First-principles data

crystal & space group & case & lab value & theory & remark & result \\
\hline
rhombohedral Hf$_{3}$N$_{8}$Sc$_{3}$V & #166 & - & - & MVS & - & computed band gap E$_{g}$ 0.00 eV \\
trigonal Al$_{3}$Hf$_{2}$Mn$_{4}$ & #164 & using the Ti$_{2}$Mn$_{4}$Al$_{3}$ cell parameters & - & PBEsol+SOC & - & magnetization M 0.33 μB per atom \\
orthorhombic GePtSm & #63 & - & - & DFT (PBEsol) & - & formation energy from the elements -0.98 eV atom⁻¹ \\
KAlO2 & Pbca & -0.8% biaxial strain in the (001) plane & - & DFT (r2SCAN) & - & computed lowest direct band-gap energy E$_{dir}$ 4.979 eV \\
CaZnSi & P63/mmc & - & - & N12-SX & - & computed band gap E$_{g}$ 0.00 eV \\
orthorhombic Co$_{3}$Cu$_{6}$TiZr$_{2}$ & #69 & (001) biaxial strain, ε = -0.8% & - & DFT (r2SCAN) & - & average volume per atom 12.9 Å3/atom \\
rhombohedral Ge$_{2}$SiSn$_{2}$ & #160 & (0001) biaxial strain, ε = +1.2% & - & BLYP & - & near-Fermi-level density of states (DOS, window half-width ≈ 0.2 eV) 0.075 states/eV per atom \\
monoclinic In$_{3}$Pt$_{7}$ & #12 & - & - & r2SCAN-L & doubtful: it includes the strain energy of another functional's geometry & formation energy from the elements -0.41 eV atom⁻¹ \\
C7H8Cl2O4 & C2 & at 4 GPa & - & rVV10 & doubtful & direction-averaged hole mass m$_{h}$ (harmonic mean) 9.054 mₑ \\
trigonal BiIrLaO$_{6}$ & #163 & - & - & DFT (PBEsol) & - & magnetization M 0.11 μB per atom \\
Cr3Ni2 & P4/mmm & - & - & DFT (LDA) & doubtful: it relaxed to a cell whose proportions differ from the given one's by over 8% & elastic stiffness coefficient c$_{44}$ 97.61 GPa; maximum site-projected spin moment 0.760 Bohr magnetons; magnetocrystalline anisotropy energy (positive for an easy axis) -0.012 meV per atom; MAE density (easy axis if positive) -0.182 MJ/m³; μ$_{orb}$ of the most magnetic element 0.002 Bohr magnetons \\
tetragonal Cd$_{4}$MgO$_{5}$ & #87 & - & - & DFT (PBEsol) & - & average volume per atom 12.4 Å3/atom \\
monoclinic C$_{2}$CrHfN$_{2}$Ti$_{2}$ & #8 & Cm ordered phase, 54% dissimilar pairs & - & DFT (r2SCAN) & - & magnetization M 0.29 μB per atom \\
IrGe & Pnma & - & formation enthalpy = -66.21 kJ/mol (direct synthesis calorimetry) & hybrid DFT (HSE06) & doubtful: it includes the strain energy of another functional's geometry & formation energy from the elements -0.46 eV atom⁻¹ \\
tetragonal Se$_{3}$Ta$_{4}$TeTi$_{4}$ & #107 & - & - & r2SCAN+D3(BJ) & - & average volume per atom 19.0 Å3/atom \\
orthorhombic CuFeHf$_{3}$ & #69 & - & - & DFT (r2SCAN) & - & formation energy from the elements -0.03 eV atom⁻¹ \\
ZrTiPd2Si2 & P-4m2 & - & - & WC & doubtful: it includes the strain energy of another functional's geometry & formation energy from the elements -0.74 eV atom⁻¹ \\
TiCu3 & Pm-3m & - & - & DFT (LDA) & doubtful & bulk modulus 167 GPa \\
rhombohedral Cd$_{3}$PbS$_{2}$Te$_{2}$ & #160 & - & - & MS0 & - & electron band mass 0.20 mₑ \\
orthorhombic Al$_{2}$Ru$_{3}$Si & #65 & (100) biaxial strain, ε = +4.5% & - & MACE-MPA-0 (machine-learned potential) & - & strain energy per atom 59.86 meV per atom; average in-plane normal stress (+ tensile, − compressive) 14.20 GPa \\
tetragonal TaW$_{7}$ & #123 & (100) biaxial strain, ε = +1% & - & LAK & - & near-Fermi-level density of states (DOS, window half-width ≈ 0.2 eV) 0.304 states/eV per atom \\
α-trizinc diphosphide & - & - & band gap = 1.5 eV (300 K, direct) & mTASK & - & computed lowest direct band-gap energy E$_{dir}$ 1.111 eV \\
SbBSe & R-3m & - & - & DFT (LDA) & - & near-Fermi-level density of states (DOS, window half-width ≈ 0.2 eV) 0.144 states/eV per atom \\
tetragonal FeLi$_{2}$Ni & #99 & - & - & DFT (r2SCAN) & doubtful: it includes the strain energy of another functional's geometry & formation energy from the elements 0.15 eV atom⁻¹ \\
monoclinic Ge$_{2}$NiPd & #11 & 12 GPa & - & DFT (r2SCAN) & - & near-Fermi-level density of states (DOS, window half-width ≈ 0.2 eV) 0.293 states/eV per atom \\
IrRuO3 & Pm-3m & - & - & MACE-MPA-0 (machine-learned potential) & - & lowest zone-center optical phonon frequency (negative if imaginary) -353.0 cm-1 \\
rhombohedral AlH$_{6}$Pr & #166 & - & - & TASK & - & maximum site-projected spin moment 1.846 Bohr magnetons \\
tetragonal AlInTi$_{2}$ & #123 & (100) biaxial strain, ε = +1.6% & - & DFT (PBEsol) & - & near-Fermi-level density of states (DOS, window half-width ≈ 0.2 eV) 0.844 states/eV per atom; mean magnitude of the group velocity on the Fermi surface 3.089 10⁵ m/s; strain energy per atom 6.187 meV per atom; average in-plane normal stress (+ tensile, − compressive) 3.435 GPa \\
Fe2NiSi & P4/mmm & - & - & PBEsol+DMFT & - & largest screened d-shell local moment in the paramagnetic phase 1.672 Bohr magnetons; largest instantaneous d-shell magnetic moment 2.256 Bohr magnetons \\
hexagonal AlGeMn$_{6}$ & #187 & - & - & PBEsol+DMFT & not the ground state & largest screened d-shell local moment in the paramagnetic phase 3.098 Bohr magnetons; largest instantaneous d-shell magnetic moment 3.375 Bohr magnetons \\
monoclinic Br$_{2}$FeI$_{2}$Li & #5 & - & - & MACE-MPA-0 (machine-learned potential) & doubtful: it relaxed to a cell whose proportions differ from the given one's by over 8% & average volume per atom 38.0 Å3/atom \\
Cr3W6Re2 & C2/m & - & - & HISS & - & near-Fermi-level density of states (DOS, window half-width ≈ 0.4 eV) 0.474 states/eV per atom \\